| Compound | Space group | System | Functional | Result | measured |
|---|---|---|---|---|---|
| NaVO3 | I41 | - | r2SCAN+U | calculated VBM–CBM gap 2.75 eV | NaVO3 (C2/c): band gap = 3.1 eV (powder, 295 K, diffuse reflectance) |
| ScSbO4 | I-4m2 | - | hybrid DFT (HSE06) | mean atomic volume 13.2 Å³ per atom | - |
| Li2HfTeO6 | R3 | - | r2SCAN+rVV10 | mean atomic volume 11.2 Å³ per atom | - |
| Cu2BeBS4 | I-4 | - | DFT-PBE | mean atomic volume 15.2 Å³ per atom | - |
| skutterudite CeFe4P12 | - | compare: mixture | RPBE against the same mixture | ΔE_RPBE vs. competing-phase mixture -60 meV atom⁻¹ | - |
| Gd6O7NF | Cm | - | DFT (r2SCAN) | maximum local moment m_max 6.86 μB; magnetisation μ_0M 0.00 T; energy advantage of parallel spin alignment over the best alternative arrangement -4 meV per magnetic atom | - |
| K4Ni3FeO8 | P2 | - | r2SCAN+U | theoretical density 3.72 g cm⁻³ | - |
| SbAsO4 | C2/c | - | r2SCAN+D4 | formation energy -1.32 eV atom⁻¹ | - |
| KSrCl3 | R-3 | - | r2SCAN+rVV10 | formation energy -2.63 eV atom⁻¹ | - |
| CsVCl3 | P63/mmc | - | r2SCAN+U+rVV10 | formation energy -1.98 eV atom⁻¹ | - |
| Ca3CdPb2 | P-3m1 | - | DFT-PBE | total magnetic moment per atom 0.00 μ_B/atom | - |
| Yb2FeP2 | Cmc21 | - | DFT (r2SCAN) | formation energy -1.11 eV atom⁻¹ | - |
| CaS2O6 | R-3 | - | DFT (r2SCAN) | formation energy -1.91 eV atom⁻¹ | - |
| PbBr2 | Pbcn | - | HSEsol | calculated VBM–CBM gap 3.22 eV | PbBr2 (Pnma): band gap = 4.23 eV (from exciton spectrum) |
| Mo2CF2 | P-3m1 | - | r2SCAN+rVV10 | maximum local moment m_max 0.83 μB; magnetisation μ_0M 0.00 T; energy advantage of parallel spin alignment over the best alternative arrangement -66.3 meV per magnetic atom | - |
| RbLiMoO4 | R3c | - | DFT (r2SCAN) | formation energy -2.30 eV atom⁻¹ | - |
| MnRu2Ga2Ge2 | I41 | - | DFT (r2SCAN) | total magnetic moment per atom 0.00 μ_B/atom | - |
| TlNO2 | Amm2 | - | HSE06+D3 | calculated VBM–CBM gap 2.57 eV | - |
| SrCaPb | Pnma | - | DFT (r2SCAN) | theoretical density 5.21 g cm⁻³; decomposition energy (negative if stable) -34 meV atom⁻¹; cohesive energy (E_coh) 3.00 eV atom⁻¹ | - |
| Cu5Te2 | R-3m | - | rev-vdW-DF2 | mean atomic volume 17.5 Å³ per atom | - |
| CaCl2 | P-62m | - | DFT (r2SCAN) | optical dielectric constant calculated with r2SCAN 3.32 | - |
| RbSr2Ta3O10 | P4/mmm | - | DFT (r2SCAN) | mean atomic volume 14.7 Å³ per atom | - |
| K2InCl4F | P4/mmm | - | r2SCAN+rVV10 | total magnetic moment per atom 0.00 μ_B/atom | - |
| ordered Mg0.25Zn0.75Se | P-4m2 | - | DFT (r2SCAN) | theoretical density 4.72 g cm⁻³; decomposition energy (negative if stable) 11 meV atom⁻¹; cohesive energy (E_coh) 3.03 eV atom⁻¹ | - |
| BaAg2Se2 | P-3m1 | - | r2SCAN+rVV10 | total magnetic moment per atom 0.00 μ_B/atom | - |
| NiGeS | Pca21 | - | r2SCAN+rVV10 | bulk modulus B_0 131 GPa | - |
| Cu2B2S3 | C2/m | - | DFT (r2SCAN) | theoretical density 3.83 g cm⁻³; cohesive energy (E_coh) 4.48 eV atom⁻¹ | - |
| Rb2CdSnO4 | I-4 | - | DFT (r2SCAN) | mean atomic volume 19.4 Å³ per atom | - |
| NaLiPbO3 | C2/c | - | DFT (r2SCAN) | theoretical density 6.64 g cm⁻³; decomposition energy (negative if stable) 24 meV atom⁻¹; cohesive energy (E_coh) 3.85 eV atom⁻¹ | - |
| Rb2MnF5 | P4/mmm | - | DFT (r2SCAN) | theoretical density 3.53 g cm⁻³; decomposition energy (negative if stable) -22 meV atom⁻¹; cohesive energy (E_coh) 4.16 eV atom⁻¹ | - |
| Li4ZnFe3O8 | R-3m | - | DFT (r2SCAN) | total magnetic moment per atom 0.25 μ_B/atom | - |
| KLiMgSn | F-43m | - | hybrid DFT (HSE06) | calculated VBM–CBM gap 0.00 eV | - |